Computed values

orthorhombic Mg₂Zn₃O₅ in No. 44, (010)-plane biaxial strain: +1% by PBEsol -> atomic volume 12.0 Å³/atom
cubic KF in No. 225, at 12 GPa by optB88-vdW -> atomic volume 15.4 Å³/atom [experiment: KF (Fm-3m) at ambient pressure: volume 19.11 Å³/atom (diffraction)]
ScNbPS2 in R3m, -1% biaxial strain in the (0001) plane by optB88-vdW -> atomic volume 19.4 Å³/atom
trigonal HfWN₂ in No. 156 by PET-OMat-S (machine-learned potential) -> atomic volume 13.5 Å³/atom
tetragonal Fe₄S₃Te in No. 99, (001)-plane biaxial strain: +2% by PBE+D3(BJ) (remark: doubtful) -> atomic volume 16.9 Å³/atom
orthorhombic VTiSi₂ in No. 65, -1.5% strain applied along the [001] axis by r²SCAN -> atomic volume 13.5 Å³/atom
SrBi3 in Pm-3m by PW91 -> atomic volume 33.0 Å³/atom
orthorhombic Hf₃ZrN₂ in No. 74 by SevenNet-l3i5 (machine-learned potential) -> atomic volume 15.8 Å³/atom